Task: estimate the DFT-r2SCAN result for GaAlIr2 (space group No. 225).
Answer: electrical resistivity at 300 K 7.7 μΩ·cm

Task: estimate the DFT (LDA) result for ZnTi3C (space group No. 221).
Answer: calculated band-gap energy 0.00 eV

Q: What does DFT (LDA) give for NaSbTe2 (space group No. 99)?
A: The calculated band-gap energy is 0.16 eV.
Experiment gives NaSbTe2 (alloy, Fm-3m) a band gap of 0.47 eV.

Q: What does DFT-r2SCAN give for MgNaRb2F6 (space group No. 225)?
A: The min. optical phonon freq. at Γ (imag. as negative) is 90.48 cm^-1.

Q: What does DFT (LDA) give for AcSr2NaSe4 (space group No. 10)?
A: The mean atomic volume is 28.8 Å3/atom.

Task: estimate the DFT-PBEsol result for NiIr4 (space group No. 71).
Answer: DOS near EF (about ±0.2 eV) 1.135 states/eV per atom, VRH shear modulus G 193.6 GPa, Young's modulus E in the Hill approximation 491.9 GPa, νH 0.271, speed of sound (longitudinal, polycrystalline) 5.478 km/s and vt (polycrystal) 3.072 km/s

Task: estimate the DFT-HSE06 result for PtPd2TcO6 (space group No. 65).
Answer: mean atomic volume 11.0 Å3/atom

Task: estimate the DFT-HSE06 result for VLi3Se2Te2 (space group No. 35) (remark: doubtful: two programs disagree under PBEsol).
Answer: lattice parameter b 9.420 Å

Q: What does DFT-HSE06 give for cadmium silicon phosphide chalcopyrite (biaxial ε∥ = -1%, (100) plane)?
A: The calculated Eg^dir is 1.932 eV.
In experiments on unstrained CdSiP2 (chalcopyrite, I-42d), the smallest direct gap is 2.75 eV (300 K, electroreflectance).

Task: estimate the MACE-MPA-0 (machine-learned potential) result for InPt2Sc (space group No. 119).
Answer: VRH shear modulus G 37.21 GPa, Young's modulus E in the Hill approximation 102.4 GPa, C11 179.5 GPa, C12 143.2 GPa, C13 100.7 GPa and C33 189.7 GPa

Q: What does DFT-r2SCAN give for Ru2ZrSc (space group No. 225)?
A: The electrical resistivity at 300 K is 4.3 μΩ·cm.

Task: estimate the optB88-vdW result for HgMg3S2Te2 (space group No. 156).
Answer: me* 0.12 m0

Q: What does CAM-B3LYP give for TlNa2KBrCl3 (space group No. 6)?
A: The calculated band-gap energy is 7.19 eV.

Q: What does HISS+SOC give for La4NAsSb2 (space group No. 10)?
A: The calculated band-gap energy is 0.00 eV.

Task: estimate the PBEsol+SOC result for CuY2Ca (space group No. 123).
Answer: calculated band-gap energy 0.00 eV

Q: What does MACE-MPA-0 (machine-learned potential) give for LaAg2Al2 (space group I4/mmm) (+3% uniaxial strain along [110], other dimensions held) (remark: without LO-TO splitting)?
A: The ω_max(Γ) is 282 cm^-1.

Q: What does DFT-r2SCAN give for GaCo4La (space group No. 65)?
A: The mean atomic volume is 15.5 Å3/atom.

Q: What does DFT-r2SCAN give for HfSi2 (space group P6222) (remark: without LO-TO splitting)?
A: The ω_max(Γ) is 353 cm^-1.

Q: What does PET-MAD-S 1.6 (machine-learned potential) give for LaGa6Si (space group P4/mmm)?
A: The mean atomic volume is 19.5 Å3/atom.

Q: What does DFT-r2SCAN give for SnAgNi2 (space group No. 194) (constrained to the Ni2InSn lattice)?
A: The ab-plane electron-phonon resistivity at 300 K is 11.66 μΩ·cm, the c-axis ρe-ph at 300 K is 20.93 μΩ·cm, the electron-phonon coupling constant λ is 0.399 and the electronic mean free path at T = 300 K is 6.898 nm.

Q: What does revTPSS give for Zr3C2S (space group No. 194)?
A: The DOS near EF (about ±0.4 eV) is 0.213 states/eV per atom.

Q: What does DFT-PBEsol give for Pd2Ta3 (space group No. 139) (biaxial ε∥ = -2%, (001) plane) (remark: doubtful)?
A: The strain-induced change in total energy is 12.22 meV/atom.

Q: What does GAM give for La2AsSb (space group No. 166)?
A: The DOS near EF (about ±0.4 eV) is 0.296 states/eV per atom.

Q: What does PBEsol+D3(BJ) give for K2CdPbO4 (space group I-42m)?
A: The calculated Eg^dir is 1.074 eV.